DFT results

formula; space group; case; functional; remark; result; measured
MgScPt; I4mm; -; HSE06 hybrid DFT; -; compression modulus 87 GPa; -
RbCdIrI2Br2Cl2; #1; -; DFT (PBEsol); -; "hole eff. mass (directional harmonic avg.) 2.019 m_e; GH 4.49 GPa; E_VRH 12.16 GPa; Γ-point frequency of the computational cell's topmost phonon branch 319.9 cm-1; energy of mixing ΔE_mix (reference states: RbCdIrBr4Cl2 and RbCdIrI4Cl2, both in space group C2) -3.748 meV atom⁻¹; Poisson's ratio from the Hill-averaged bulk and shear moduli 0.353"; -
MoRuSi; #107; -; TM; -; "density of states N(E) averaged over approximately EF ± 0.2 eV 0.586 states/eV per atom; Fermi velocity averaged over the Fermi surface 3.818 10⁵ m/s"; -
BaMgAsBr; #129; -; HSE06 hybrid DFT; -; calculated direct band gap 2.002 eV; -
BaAgSn; #187; -; HSE06 hybrid DFT; doubtful; density of states N(E) averaged over approximately EF ± 0.2 eV 0.267 states/eV per atom; -
Y2CoCuC; P4/mmm; -; HSE06 hybrid DFT; -; calculated E_gap 0.00 eV; -
full-Heusler ScNi2In; -; -; r2SCAN meta-GGA; -; "mass density 7.646 g/cm3; mean nearest-neighbour distance 2.694 Å; lattice parameter a 6.221 Å; average distance from the Sc site to its 8 nearest neighbors 2.694 Å"; -
PtAu; #166; -; optB88-vdW; -; mean atomic volume 16.8 A^3/atom; -
BaPdSn2; #166; -; DFT-LDA; -; formation energy -0.75 eV/atom; -
CuC2N2S2; #12; -; r2SCAN+rVV10; -; lowest zone-center optical phonon frequency (negative if imaginary) -88.11 cm-1; -
MgCuP; P4/nmm; -; DFT (PBEsol); -; compression modulus 100 GPa; -
hexagonal GST147; #164; -; DFT-LDA; without LO-TO splitting; highest Γ-point phonon frequency 172 cm-1; -
ordered ZnS0.5Te0.5; #156; +3% strain along [11-20], no Poisson relaxation; Stillinger-Weber (force field); without LO-TO splitting; highest Γ-point phonon frequency 424 cm-1; -
CaAg2GaGe; I4mm; -; MS0; -; density of states N(E) averaged over approximately EF ± 0.2 eV 0.395 states/eV per atom; -
zinc blende aluminium nitride; -; shear strain of +3.38% between the [110] and [001] directions; evGW@r2SCAN; -; calculated direct band gap 6.598 eV; AlN (F-43m): smallest direct gap = 5.93 eV (film, spectroscopic ellipsometry)
Ti6Mn3TlIn2; Cmmm; -; HISS+SOC; -; mean atomic volume 15.8 A^3/atom; -
zirconium orthogermanate; #65; biaxial ε∥ = +1.6%, (010) plane; DFT (PBEsol); -; "strain energy 10.79 meV atom⁻¹; avg. in-plane stress (+ = tension) 9.687 GPa"; -
HfZr2Co6Sn3; #71; -; rVV10; -; "density of states N(E) averaged over approximately EF ± 0.4 eV 0.399 states/eV per atom; spin polarization around the Fermi energy 19.71 %; max. atomic spin moment ms 1.075 Bohr magnetons"; -
half-Heusler ScPtBi; -; -; BEEF-vdW; -; mean atomic volume 23.7 A^3/atom; -
Zr2CoSi2; #12; -3% [100] uniaxial strain; GAM; -; "density of states N(E) averaged over approximately EF ± 0.2 eV 0.634 states/eV per atom; strain energy 12.34 meV atom⁻¹; uniaxial stress (+ tensile, − compressive) -8.617 GPa"; -
mazorite (Ba3P2O8); -; shear strain of +6.75% between the [1-100] and [11-20] directions; HSE06 hybrid DFT; -; calculated direct band gap 7.043 eV; -
Pb3ZnSn2Te6; #38; fixed Pb3CdSn2Te6 cell; PET-OMAD-S (machine-learned potential); without LO-TO splitting; highest Γ-point phonon frequency 131 cm-1; -
YNiCu; #187; -; BEEF-vdW; -; "density of states N(E) averaged over approximately EF ± 0.2 eV 0.671 states/eV per atom; Fermi velocity averaged over the Fermi surface 4.113 10⁵ m/s"; -
Si3C; #44; -; Tersoff (force field); -; lowest zone-center optical phonon frequency (negative if imaginary) 185.1 cm-1; -
Hf2NiAl; #25; -; r2SCAN meta-GGA; -; formation energy -0.29 eV/atom; -
YInS2; R-3m; on the lattice of ScInS2; optB88-vdW; -; calculated E_gap 0.67 eV; -
Y3Ir2Au; #123; -; HSE06 hybrid DFT; -; density of states N(E) averaged over approximately EF ± 0.2 eV 0.263 states/eV per atom; -
AcScTeO6; #149; -; r2SCAN+D3(BJ); -; mean atomic volume 14.6 A^3/atom; -
LaCO3F; #189; shear strain of +2.4% between the [0001] and [11-20] directions; DFT (PBEsol); -; low-frequency dielectric constant 14.2; -
Sc3Se2S2; C2/m; -; optB88-vdW; doubtful: it includes the strain energy of another functional's geometry; formation energy -2.01 eV/atom; -
Hf2Ge; #140; biaxial ε∥ = -1%, (001) plane; r2SCAN meta-GGA; -; "lattice parameter a 6.541 Å; unit cell dimension c 5.304 Å; mass density 12.57 g/cm3; mean nearest-neighbour distance 2.755 Å; minimum first-shell distance around Hf 2.806 Å; longest Hf bond length in the first coordination shell 3.498 Å"; unstrained Hf2Ge (CuAl2 type, I4/mcm): a = 6.574, c = 5.361 Å
LaSc3InN5; Imm2; -; PET-OMAD-S (machine-learned potential); without LO-TO splitting; highest Γ-point phonon frequency 582 cm-1; -